MgCu2 [Fd-3m] | B3LYP | ΔHf: -0.18 eV per atom [observed: formation enthalpy -33.9 kJ/mol (MgCu2 type (C15), 298 K)]
EuGa2Se4 [Fddd, orthorhombic] | PBEsol | lattice constant a: 12.706 angstrom | lattice parameter b: 20.976 angstrom | length of lattice vector c: 21.193 angstrom [observed: a = 12.736, b = 21.336, c = 21.579 Å (diffraction, on the paper's own axes)]
B4La [P4/mbm, tetragonal] | revPBE | V/N: 11.3 Å3/atom [observed: volume 11.21 Å³/atom (diffraction)]
GaNdO3 [Pnma, orthorhombic] | rev-vdW-DF2 (remark: 4f levels left out) | computed band-gap energy: 3.63 eV [observed: band gap 3.8 eV (single crystal)]
CuLaOS [P4/nmm, tetragonal] | vdW-DF3-opt2 | ΔHf: -2.19 eV per atom
RbCuZrS3 [Cmcm] | r2SCAN | lattice constant a: 3.767 angstrom | lattice parameter b: 14.742 angstrom | length of lattice vector c: 9.830 angstrom [observed: a = 3.76 Å (single crystal, 293 K, single-crystal X-ray diffraction, on the paper's own axes)]
colquiriite AlCaF6Li | r2SCAN+D3 | isotropic modulus of rigidity: 39.8 GPa | E (polycrystalline average): 102 GPa | isotropic Poisson's ratio: 0.279 | C11: 128 GPa | C12: 47.6 GPa | C13: 56.7 GPa [observed: Young's modulus 110 GPa (single crystal)]
F3Sb [Ama2, orthorhombic] | r2SCAN0 | V/N: 16.4 Å3/atom [observed: volume 16.76 Å³/atom (diffraction)]
B6K [Pm-3m, cubic] | r2SCANh | V/N: 10.6 Å3/atom
GaV4S8 [F-43m] | RPBE | ΔHf: -0.85 eV per atom
O2Sr [I4/mmm, tetragonal] | r2SCAN+D4 | lattice constant a: 3.530 angstrom | length of lattice vector c: 6.650 angstrom [observed: a = 3.568, c = 6.616 Å (tetragonal)]
B1 MgO | HSE06+D3 | V/N: 8.9 Å3/atom [observed: volume 9.34 Å³/atom (296 K, diffraction)]